Computed values

In the lab, Fe3Al (Fm-3m) shows an ordered moment of 2.18 μB (for Fe). cubic triiron aluminide (Fe3Al) (space group #225) was studied in WC, where its average DOS within approximately ±0.4 eV of the Fermi level equals 1.051 states/eV per atom, its spin polarization near the Fermi level equals -30.64 % and its largest on-site spin moment equals 2.325 μB.
A neutral Ca vacancy in CaFeB (space group P4/nmm) (24-atom cell) was studied in PBEsol, where its average DOS within approximately ±0.4 eV of the Fermi level equals 0.788 states/eV per atom, its spin polarization near the Fermi level equals -23.31 %, its total spin magnetic moment of the cell equals 5.204 μB and its largest on-site spin moment equals 0.773 μB.
The (11-20) surface of RuTlTeO6 (space group P312) (5.3 Å film) was studied in PBEsol, where its magnetic moment per atom equals 0.0 μB per atom.
Within B3PW91, Se substituting for O in delafossite CuInO2 (space group R-3m) (1 in 14) is found to have a theoretical largest energy gap near the Fermi level of 2.042 eV and a theoretical occupied-unoccupied gap of 2.042 eV.
Within r²SCAN+SOC, the (100) surface of CaPdGa2Ge (space group I4mm) (6.2 Å film) (remark: doubtful: it includes the strain energy of another functional's geometry) is found to have a surface energy γ of 1.0 J/m2.
Pb4AtI7 (space group Cm) was studied in r²SCAN+rVV10, where its directionally averaged hole effective mass (harmonic mean) equals 0.879 m₀, its shear modulus (VRH average) equals 6.86 GPa, its Hill Young's modulus EH equals 17.73 GPa, its mixing energy relative to PbAt2 and PbI2 in the P63mc structure equals 0.261 meV per atom and its isotropic Poisson ratio (VRH) equals 0.293.
Within PET-OMAD-S (machine-learned potential), orthorhombic V5W3Sn (space group #44) is found to have a shear modulus (VRH average) of 62.92 GPa, a Hill Young's modulus EH of 170.6 GPa, a highest Gamma-point phonon wavenumber of the calculated cell of 325.4 1/cm, a mixing energy relative to V8Sn and W8Sn in the I4/mmm structure of -26.24 meV per atom, an isotropic Poisson ratio (VRH) of 0.356 and an aggregate compressional wave velocity VP of 4.928 km/s.
A neutral V_{Mg} center (site 3 of 3) in orthorhombic Mg3PdCu (space group #63) (30-atom supercell) was studied in r²SCAN, where its mean radial displacement of the defect's first coordination shell (positive outward) equals -0.237 Å and its greatest distance moved by any host atom equals 0.287 Å.